r²SCAN gives a neutral O vacancy in Ni5O6 (space group C2/m) a change in total supercell magnetisation on introducing a vacancy of 0.00 Bohr magnetons.

r²SCAN+rVV10 predicts that the (110) chalcopyrite copper indium sulfide surface has an ionisation potential from a semi-local functional of 5.22 eV and an EA (semi-local DFT) of 4.71 eV. Measurements on CuInS2 (I-42d) find an ionisation energy of 5.05 eV. Measurements on CuInS2 (chalcopyrite, I-42d) find an electron affinity of 4.04 eV.

r²SCAN predicts that MoSc2 (space group #129) (remark: the magnetic order is undecided) has a maximum magnetic moment on an individual atom of 0.41 Bohr magnetons, a magnetisation μ0M of 0.11 T, a magnitude of the spin polarisation of the Fermi-level density of states of 22 % and an E(lowest non-FM order) − E(FM) of 1 meV per magnetic atom.

r²SCAN predicts that the (001) HgLu2O4 surface (space group #12) has an ionisation potential from a semi-local functional of 6.57 eV and an EA (semi-local DFT) of 4.09 eV.

r²SCANh predicts that MoSc6O12 (space group #148) has an average volume per atom of 11.2 Å^3/atom.

r²SCAN gives enargite Cu3AsS4 a lowest antisite pair formation energy of 1.97 eV.

HSE06 with spin-orbit coupling where it matters, over all directions predicts that CdCa3O4 (space group #65) has a CBM effective mass of 0.37 m_0.

r²SCAN+rVV10 gives the (100) CuNa2KO2 surface (space group #107) a γ_surf of 0.59 J m⁻².

r²SCAN predicts that Fe5Ni4 (space group I4/mmm) has a Wulff-shape surface energy Σγ_hkl A_hkl/ΣA_hkl of 2.46 J m⁻², a percentage of total facet area from the dominant form in the equilibrium morphology of 44 %, a particle flatness (Wulff model) of 1, an elongation of the Wulff shape of 1.017, an ECS sphericity of 0.95 and a nanoparticle formation energy (size 5 nm) of 0.131 eV per atom.

r²SCAN gives In8IrP7F48 (space group #1) (no spin) an average volume per atom of 15.5 Å^3/atom.

r²SCAN gives Pt4GdCa (space group #216) an average volume per atom of 18.7 Å^3/atom.

r²SCAN predicts that IrGaSrO6 (space group #149) has a first-step weight loss due to O2 release of 3.1 %.

the study of adsorption in HSE06 (starting from r²SCAN's structures) gives the (10-10) surface of wurtzite ZnO (space group P63mc) a ΔE_ads(CO) at the HSE06 level of -0.32 eV.

r²SCAN predicts that the (10-13) surface of BaZnBe2O4 (space group P-62c) has a γ_surf of 1.06 J m⁻².

the study of a defect (r²SCAN+rVV10, against HSE06's band edges) gives an As atom occupying a Te lattice site (As_{Te}) in CdCuAgSiTe4 (space group #82) a defect formation energy at mid-gap under the most favorable growth conditions of 0.65 eV.

r²SCAN gives the (0001) Al2YSi2 surface (space group #164) a γ_surf of 0.88 J m⁻².

HSE predicts that X1-lanthanum oxyorthosilicate has an ε_inf of 3.43, a min. optical phonon freq. (Γ point) of 88 cm⁻¹ and a highest phonon frequency at Γ with the non-analytical term correction of 1043 cm⁻¹.

r²SCAN gives WTl6O12 (space group #148) a formation enthalpy of -1.11 eV per atom.

r²SCAN gives the (210) surface of Cu8Mg4Ge4Te15S (space group Cm) (remark: may be polar) a γ_surf of 0.40 J m⁻².

HSE06 with spin-orbit coupling where it matters, averaged at 300 K, over all directions predicts that scheelite-type barium tungstate (space group #88) (carriers: holes) has an avg. mh* at the HSE06 level of 5.62 m_0.

r²SCAN predicts that VHfO4 (space group #13) (remark: the magnetic order is undecided) has a maximum magnetic moment on an individual atom of 0.76 Bohr magnetons, a magnetisation μ0M of 0.00 T and an E(lowest non-FM order) − E(FM) of -1 meV per magnetic atom.

an estimate of Ce³⁺'s light (PBEsol ΔSCF and a learned potential's force constants, scaled to measurement) predicts that GdNaO2 (space group #166) has a predicted energy of the 5d–4f luminescence of Ce³⁺ of 2.66 eV.

r²SCAN gives DyCuSi (space group P63/mmc) an average volume per atom of 18.4 Å^3/atom. When it is measured, the volume is 18.40 Å³/atom (diffraction).

r²SCAN gives the (201) Zn2IrCa3 surface (space group #62) a γ_surf of 0.65 J m⁻².

r²SCAN+rVV10 gives Sc3Mg2Tc (space group P-3m1) a net magnetization of 0.00 μ_B/atom.

HSE predicts that Al2GaAs3 (space group #9) has a computed band gap of 2.09 eV.

r²SCAN+rVV10 gives Ga2InAs3 (space group #9) an ionisation energy of a hydrogen-like donor of 2.5 meV, a donor Bohr radius of 199.8 Å and a static permittivity εs in the screened Coulomb potential of a point charge of 14.4.

r²SCAN+U+rVV10 predicts that Cu2VO7P (space group #8) has a modulus of rigidity of 35 GPa and a tensile modulus of 94 GPa.

r²SCAN+DMFT at 600 K with a fixed double counting, paramagnetic gives Ir2Co13 (space group #2) (double counting: fixed, kelvin: 600) a PM-state E_gap (DMFT) of 0.0 eV, a largest long-lived local moment along one axis in paramagnetic DMFT of 0.59 Bohr magnetons and a maximum instantaneous local moment along a single axis (DMFT) of 1.57 Bohr magnetons.

r²SCAN gives the (021) NiCu3O6 surface (space group #65) a H adsorption energy (r2SCAN) of -2.19 eV.

HSE predicts that BaSn2O5 (space group Cmce) has an average volume per atom of 14.5 Å^3/atom.

HSE predicts that AlGeO3 (space group #162) has a computed smallest direct band-gap energy Eg,dir of 5.13 eV.